| Formula | Space group | System | Method | Remark | Result | measured |
|---|---|---|---|---|---|---|
| tetragonal Hf4AgIn3 | I4/mmm, no. 139 | biaxially strained by +2% in the (100) plane | DFT-r2SCAN | - | density of states within about 0.2 eV of the Fermi level 0.709 states/eV per atom; energy relative to the unstrained cell 7.658 meV/atom; mean in-plane stress, positive in tension 2.743 GPa | - |
| Mg7Zn | P-6m2 | +1% uniaxial strain along [1-100], other dimensions held | HSE12s | doubtful | density of states within about 0.2 eV of the Fermi level 0.323 states/eV per atom | - |
| In2Ga2AsSb3 | R-3m | - | DFT-HSE06 | doubtful | density of states within about 0.2 eV of the Fermi level 0.430 states/eV per atom | - |
| BiNiO3 | R3m | on the lattice of BiFeO3 | DFT-PBEsol | - | density of states within about 0.2 eV of the Fermi level 0.454 states/eV per atom; spin polarisation near the Fermi level -21.84 %; largest spin moment on one atom 0.230 μB | unstrained BiNiO3 (P-1): ordered moment 1.76 μB (for Ni, 5 K, neutron powder diffraction) |
| C11b Cr2Al | I4/mmm, no. 139 | at p = 4 GPa | DFT-HSE06 | - | density of states within about 0.2 eV of the Fermi level 0.455 states/eV per atom; mean Fermi velocity 5.027 10⁵ m/s | - |
| GeOTe | P21/m | - | DFT-HSE06 | - | density of states within about 0.2 eV of the Fermi level 0.257 states/eV per atom | - |
| SrTaSb2 | R-3m | - | DFT-r2SCAN | - | density of states within about 0.2 eV of the Fermi level 0.650 states/eV per atom; mean Fermi velocity 3.512 10⁵ m/s | - |
| Pt5InGe | P4/mmm | +0.75% biaxial strain in the (001) plane | DFT-r2SCAN | - | density of states within about 0.2 eV of the Fermi level 0.463 states/eV per atom; energy relative to the unstrained cell 1.629 meV/atom; mean in-plane stress, positive in tension 2.021 GPa | - |
| hexagonal Ti2Te | P6_3/mmc, no. 194 | - | DFT-HSE06 | - | density of states within about 0.2 eV of the Fermi level 0.483 states/eV per atom; shear modulus (Hill average) 61.16 GPa; Young's modulus (Hill average) 154.4 GPa; elastic constant C11 155.1 GPa; elastic constant C12 66.78 GPa; elastic constant C13 78.51 GPa | - |
| BaRh3Zn2 | P6/mmm | -3.6% biaxial strain in the (0001) plane, other dimensions held | r2SCAN+SOC | doubtful: the average over energy may be far from the value at the Fermi level itself, and can even change the other way | density of states within about 0.2 eV of the Fermi level 0.875 states/eV per atom | - |
| monoclinic CoSn | C2/m, no. 12 | - | SG4 | - | density of states within about 0.2 eV of the Fermi level 0.772 states/eV per atom | - |
| orthorhombic LaNi | Cmcm, no. 63 | (001) biaxial strain, ε_∥ = +2%, ε_⊥ = 0 | DFT-HSE06 | - | density of states within about 0.2 eV of the Fermi level 0.693 states/eV per atom; mean Fermi velocity 4.318 10⁵ m/s | - |
| monoclinic La4SnAsTe2 | P2/m, no. 10 | at the lattice parameters of La4GeAsTe2 | mBEEF | - | density of states within about 0.2 eV of the Fermi level 0.342 states/eV per atom | - |
| tetragonal YLu2As3 | I4/mmm, no. 139 | - | DFT-r2SCAN | - | density of states within about 0.2 eV of the Fermi level 0.076 states/eV per atom | - |
| tetragonal ScHfGa | P4/nmm, no. 129 | - | vdW-DF-C09 | - | density of states within about 0.2 eV of the Fermi level 0.817 states/eV per atom | - |
| tetragonal Nb2MoCo | P4/mmm, no. 123 | - | DFT (LDA) | - | density of states within about 0.2 eV of the Fermi level 0.949 states/eV per atom; mean Fermi velocity 2.930 10⁵ m/s; largest spin moment on one atom 0.000 μB | - |
| trigonal Sc3As2Se | P-3m1, no. 164 | uniaxial strain ε = +1.5% along [11-20] | DFT-HSE06 | - | density of states within about 0.2 eV of the Fermi level 0.230 states/eV per atom | - |
| tetragonal V4Mo3Co | P4/mmm, no. 123 | - | DFT (LDA) | - | density of states within about 0.2 eV of the Fermi level 0.964 states/eV per atom; largest spin moment on one atom 0.000 μB | - |
| cubic YAuCu4 | F-43m, no. 216 | - | DFT-HSE06 | - | density of states within about 0.2 eV of the Fermi level 0.455 states/eV per atom | - |
| tetragonal La2Ir3InSi4 | P-4m2, no. 115 | at p = 1.5 GPa | DFT-HSE06 | doubtful | density of states within about 0.2 eV of the Fermi level 0.382 states/eV per atom | - |
| trigonal Nb4Mo3Ni2 | P-3m1, no. 164 | uniaxial ε_[1-100] = -2.25%, ε_⊥ = 0 | DFT-HSE06 | - | density of states within about 0.2 eV of the Fermi level 0.625 states/eV per atom; energy relative to the unstrained cell 8.460 meV/atom; uniaxial stress, positive in tension -8.014 GPa | - |
| orthorhombic TaTiMn | Imma, no. 74 | - | DFT-r2SCAN | - | density of states within about 0.2 eV of the Fermi level 0.632 states/eV per atom | - |
| tetragonal RbAuF4 (rubidium tetrafluoroaurate) | P4/mmm, no. 123 | at p = 2.5 GPa | DFT-HSE06 | - | density of states within about 0.2 eV of the Fermi level 0.091 states/eV per atom | - |
| monoclinic Ba3Pd2P4 | C2/m, no. 12 | - | DFT-PBEsol | doubtful | density of states within about 0.2 eV of the Fermi level 0.267 states/eV per atom | - |